Computed values

Formula; Symmetry; Case; Theory; Remark; Result; observed
Ga₂In₄P₃Sb₃; P3m1, #156; -; DFT-PBEsol; -; mean atomic volume 27.9 Å3/atom; -
O₆RuSr₂Ti; P4/mcc, #124; -; DFT-PBEsol; doubtful: it includes the strain energy of another functional's geometry; energy relative to the ordered I4/m structure 3.362 meV atom⁻¹; -
CoO₂Pt delafossite; -; -0.75% biaxial strain in the (11-20) plane; revPBE; -; average Fermi velocity 6.703 10⁵ m/s; -
Mo₃S₈Sn; Pmm2, #25; -; GFN1-xTB (tight binding); doubtful: it relaxed to a cell whose proportions differ from the given one's by over 8%; bulk modulus B 52 GPa; -
AsFH₄; P6₃mc, #186; -; PBE+D4; -; "mean electronic dielectric constant ε_∞ 1.617; long-wavelength index of refraction (isotropic average) 1.272; birefringence Δn (n_e − n_o) 0.084"; -
CoLiO₂; P4/mmm, #123; -; DFT-r2SCAN; doubtful: it includes the strain energy of another functional's geometry; ΔH_f -1.57 eV atom⁻¹; CoLiO2 (R-3m): formation enthalpy -679.6 kJ/mol (powder, 300 K)
CaO₆SrZr₂; Cmmm, #65; -; rigid-ion Morse (force field); -; lowest ω_opt(Γ) (< 0 if imaginary) -45.47 cm^-1; -
AlGa₂InO₆; Cm, #8; -2% uniaxial strain along [100]; SevenNet-l3i5 (machine-learned potential); -; mean atomic volume 11.4 Å3/atom; -